Computed values

With HSEsol+SOC, we obtain for the (101) surface of LaZnPO (P4/nmm) (7.3 Å film) an ionization energy of 3.33 eV.
With HSE06, we obtain for the (110) surface of Cd2HgTe3 (Cmc21) (13.8 Å film) an ionization energy of 5.70 eV.
Calculations on a sheet of HfZr2S6 (P-31m) (1 layer) with r2SCAN+D3(BJ) yield an ionization energy of 6.75 eV.
Calculations on a sheet of HfSnS4 (C2/c) (2 layers) with r2SCAN+rVV10 yield an ionization energy of 7.03 eV.
With HISS, we obtain for the (001) face of monoclinic HfSnO4 (hafnium tin oxide) (P2/c, No. 13) (t_film = 10.5 Å) an ionization energy of 8.49 eV.
Calculations on a two-dimensional crystal of orthorhombic CrOCl (Pmmn, No. 59) (2L) with r2SCAN+rVV10 yield an ionization energy of 6.44 eV.
With LDA, we obtain for a film with its surfaces parallel to the (010) planes of MgTe (magnesium telluride) (thickness of about 14 Å, with substitution of the outermost Te by Se) an ionization energy of 5.79 eV.
With HSE06, we obtain for the (110) face of orthorhombic Sb2OS2 (Cmc2_1, No. 36) (t_film = 3.7 Å) an ionization energy of 6.15 eV.
Calculations on a sheet of Hf2SnS5Se with HSEsol yield an ionization energy of 6.90 eV.
Calculations on the (110) surface of ZrNH (F-43m) (8.8 Å film) with TASK yield an ionization energy of 4.24 eV.
Calculations on a neutral Br vacancy in a sheet of RhPoBr (36-atom cell) with PBEsol yield an ionization energy of 4.30 eV.
Experiment gives Ge2SSe (alloy, Pnma) an ionisation energy of 5.6 eV (XPS). With HSE06, we obtain for a two-dimensional crystal of monoclinic Ge2SSe (P2_1/c, No. 14) (1-layer) an ionization energy of 5.00 eV.
With rVV10, we obtain for the (11-20) face of trigonal SrSnTeO6 (P312, No. 149) (t_film = 8.0 Å) an ionization energy of 6.87 eV.
Calculations on the (10-10) surface of CdCo2F6 (P-31m) (9.0 Å film) with PBEsol yield an ionization energy of 5.15 eV.
With PBEsol, we obtain for neutral sulfur on the tellurium site (next to 2 Mo and 1 W) in a sheet of WMoS2Te2 (supercell of 36 atoms) (remark: doubtful) an ionization energy of 4.51 eV.
With HSE06, we obtain for the (100) face of tetragonal ScZrTaO6 (scandium zirconium tantalum oxide) (P4_2nm, No. 102) (t_film = 7.2 Å) an ionization energy of 8.69 eV.